We ran LDA on BaRu₂P₂ (space group I4/mmm, #139) (lattice fixed to that of BaRu₂As₂) and found that its DOS near EF (about ±0.2 eV) is 0.337 states/eV per atom.
We ran GGA-PBEsol on Cd₄Se₃Te (space group R3̄m, #166) and found that its DOS near EF (about ±0.2 eV) is 0.218 states/eV per atom.
When InAlO₃ (space group Cm, #8) is calculated with r²SCAN, the volume per atom is 11.4 Å^3/atom.
When LiCoSc₂ (space group Fm3̄m, #225) is calculated with LDA, the volume per atom is 15.2 Å^3/atom.
We ran MACE-MPA-0 (machine-learned potential) on a 2D sheet of BN (boron nitride) (remark: without LO-TO splitting) and found that its highest-frequency Γ mode without LO–TO splitting is 747 1/cm.
We ran GGA-PBE on HfGeSi₂O₈ (space group I4̄m2, #119) and found that its harmonic mean of the directional hole effective masses is 2.148 m_e.
When Si₃Ge₅ (space group Pm, #6) (biaxially strained by -1% in the (010) plane) is calculated with GFN1-xTB (tight binding), the E_strain is 2.035 meV/atom and the mean in-plane stress (negative in compression) is -1.407 GPa.
We ran GGA-PBEsol on a 2D sheet of InGaS₂ and found that its unit cell dimension a is 3.694 Å, its nearest-neighbor distance averaged over all atoms is 2.427 Å and its vertical distance between the top and bottom atoms is 4.918 Å.
When CaPbHf₂O₆ (space group P4/mmm, #123) is calculated with r²SCAN, the volume per atom is 13.8 Å^3/atom.
When γ-Si3N4 (space group Fd-3m) is calculated with HSE06@PBE, the calculated band gap is 4.74 eV. In the lab, Si3N4 (Fd-3m) shows a band gap of 4.8 eV (c (cubic)).
We ran GGA-PBEsol on IrCo₂Pt (space group I4̄m2, #119) ((100) plane strained biaxially by +1%, remaining dimensions unchanged) and found that its calculated band gap is 0.00 eV.
We ran GGA-PBEsol on Be₂RuPt (space group P4/mmm, #123) (at 2 GPa) and found that its unit cell dimension a is 2.765 Å, its lattice constant c is 5.603 Å, its density ρ is 12.18 g/cm³, its nearest-neighbor distance averaged over all atoms is 2.391 Å, its smallest first-neighbour distance of ruthenium is 2.377 Å and its distance from ruthenium to the furthest atom in its first coordination sphere is 2.377 Å.
When TaMoS₄ (space group P6̄m2, #187) ((0001) plane strained biaxially by +1.5%, remaining dimensions unchanged) is calculated with PBEsol+SOC, the DOS near EF (about ±0.2 eV) is 0.383 states/eV per atom.
When Mg₃PbF₈ (space group Cmmm, #65) is calculated with HSE06@PBE, the calculated band gap is 5.02 eV.
When AgCu₅AlSn (space group R3m, #160) is calculated with GGA-PBEsol, the unit cell dimension a is 4.226 Å, the lattice constant c is 21.57 Å, the density ρ is 8.529 g/cm³ and the nearest-neighbor distance averaged over all atoms is 2.490 Å.
When HfGe₂ (hafnium digermanide) (space group Fddd, #70) is calculated with GGA-PBEsol, the volume per atom is 17.3 Å^3/atom. Experimentally, HfGe2 (Cmcm) has a volume of 18.03 Å³/atom (diffraction).